- yttrium oxide fluoride (YOF) (space group P2_1/c), F(O) defect, under the most favorable growth conditions for the defect: r2SCAN with HSE06 band edges defect formation energy ΔHD,q (q = +1, EF = EV) -4.57 eV, defect formation energy ΔHD,q (q = -1, EF = EV) 6.53 eV
- O21Se6Sr4V2 (space group Fdd2), with r2SCAN cell and atomic positions: G₀W₀@HSE06 calculated min. direct gap 5.44 eV [expt.: band gap 2.66 eV (powder, UV-vis diffuse reflectance)]